First-principles data

With r²SCAN+rVV10, we obtain for CaMgP8 (calcium magnesium phosphide) (P-1) a hydrogenic donor binding energy of 53.0 meV, an effective donor Bohr radius aD of 10.1 Å and a static dielectric constant for point-charge screening of 13.4. Calculations on RaCa7W8O32 (radium calcium tungsten oxide) (P-4) with r²SCANh yield a V/N of 13.5 Å³ per atom. With DFT-r2SCAN, we obtain for Ru2Ta3O10 (ruthenium tantalum oxide) (P42/mnm) a V/N of 11.3 Å³ per atom. Calculations on Pd2TiIn (Fm-3m) with DFT-r2SCAN yield a V/N of 16.4 Å³ per atom. Calculations on the (21-31) facet of Ca-Ni-Rh compound CaNi2Rh3 (P6/mmm) (spin polarization neglected) with DFT-r2SCAN yield a work function φ of 4.25 eV. With r²SCAN+rVV10, we obtain for Li2InBS3 (Pnma) a magnetic moment per atom of 0.00 μB per atom. Calculations on Sc3Ti2Si3 (scandium titanium silicide) (P63/mcm) with DFT-r2SCAN yield a ΔEf of -0.79 eV/atom. With DFT-r2SCAN, we obtain for HfTi2SiC2 (P63/mmc) a modulus of rigidity (G) of 141 GPa and a Young's modulus E of 339 GPa. Calculations on CuAu8As (copper gold arsenide) (P-31m) with DFT-PBEsol yield a ΔEf of 0.12 eV/atom. With DFT-r2SCAN, we obtain for MgSnO3 (R3c) a modulus of rigidity (G) of 99 GPa and a Young's modulus E of 250 GPa. With r²SCAN+U, we obtain for Ni16MoSi7O32 (P-43m) a V/N of 9.5 Å³ per atom. Calculations on Pt14CuGe (platinum copper germanide) (P2) with DFT-r2SCAN yield a magnetic moment per atom of 0.00 μB per atom. With NEVPT2, we obtain for Cs2Mg2Mo3O12 (cesium magnesium molybdenum oxide) (P213) an E(³T_2) of Ni²⁺ of 0.96 eV, a d–d excitation energy to the ³T_1(F) state of nickel(II) of 1.63 eV and an energy of the ³T_1(³P) absorption band of Ni²⁺ of 3.27 eV. Calculations on GaTi4N3 (gallium titanium nitride) (P63/mmc) with DFT-r2SCAN yield a ρ_calc of 5.64 g cm⁻³, a decomposition energy (negative if stable) of -19 meV/atom, a cohesive energy (E_coh) of 6.15 eV/atom and a total DOS at the Fermi energy of 0.17 per eV per atom. Calculations on Cs4NaSnWO3F9 (R3m) with derived from HSE06, and from the study of self-trapping (r²SCAN, with the carrier's self-interaction removed), with any spin-orbit correction yield a calculated Eg (incl. any SOC shift) − small electron polaron level depth of 1.43 eV. With DFT-r2SCAN, we obtain for Ba2La(CO3)3F (P21/m) a bulk modulus of 71 GPa. With r²SCAN+rVV10, we obtain for CsSrSb (cesium strontium antimonide) (P4/nmm) a V/N of 47.2 Å³ per atom. Calculations on the Ru-Ga-Al compound Ru3Ga2Al2 (I4/mmm) with DFT-r2SCAN yield a ρ_calc of 8.68 g cm⁻³, a decomposition energy (negative if stable) of 43 meV/atom, a cohesive energy (E_coh) of 5.09 eV/atom and a total DOS at the Fermi energy of 0.56 per eV per atom. With DFT-HSE06, we obtain for Sc7VO12 (scandium vanadium oxide) (C2/c) a V/N of 11.7 Å³ per atom. Calculations on AuTi6O12Cl (C2/c) with DFT-HSE06 yield a calculated band-gap energy of 3.20 eV. Calculations on CsCu4Sn2 (R-3m) with r²SCAN+rVV10 yield a ΔEf of -0.05 eV/atom. With DFT-r2SCAN, we obtain for AuPS (Pnma) a ΔEf of -0.20 eV/atom. With DFT-HSE06, we obtain for LiGaSi2O6 (C2/c) a V/N of 10.2 Å³ per atom. In experiments on it, the volume is 10.13 Å³/atom (diffraction). With DFT-r2SCAN, we obtain for NiRhP6 (nickel rhodium phosphide) (C2/m) a maximum local magnetic moment of 0.13 μ_B, a saturation magnetic polarisation Js of 0.02 T and an abs((N_↑ − N_↓)/(N_↑ + N_↓)) at EF of 5 %. With DFT-r2SCAN, we obtain for Ba3Ta3O10 (barium tantalum oxide) (C2/m) a bulk modulus of 134 GPa. Calculations on Ba2(PO4)Br (Pbcm) with r²SCAN+rVV10 yield a calculated band-gap energy of 4.98 eV. Calculations on NiZnSn (F-43m) with DFT-r2SCAN yield a V/N of 16.9 Å³ per atom. Calculations on Y16AlSi11 (yttrium aluminum silicide) (P-4) with DFT (LDA) yield a modulus of rigidity (G) of 45 GPa and a Young's modulus E of 113 GPa. Calculations on the (01-12) facet of Y-Hf-Pd compound YHfPd6 (R-3m) with DFT-r2SCAN yield a surface energy of 1.70 J/m². Calculations on MoSi2-type FeAl2 (I4/mmm) with DFT-r2SCAN yield a V/N of 12.6 Å³ per atom. Calculations on NaPt4CdSi2 (sodium platinum cadmium silicide) (I4/mmm) with DFT-r2SCAN yield a ρ_calc of 11.99 g cm⁻³, a decomposition energy (negative if stable) of 410 meV/atom, a cohesive energy (E_coh) of 4.53 eV/atom and a total DOS at the Fermi energy of 0.28 per eV per atom. Calculations on Nb3V2Te4 (niobium vanadium telluride) (Cm) with r²SCAN+rVV10 yield a ρ_calc of 7.26 g cm⁻³, a decomposition energy (negative if stable) of 45 meV/atom and a cohesive energy (E_coh) of 4.94 eV/atom.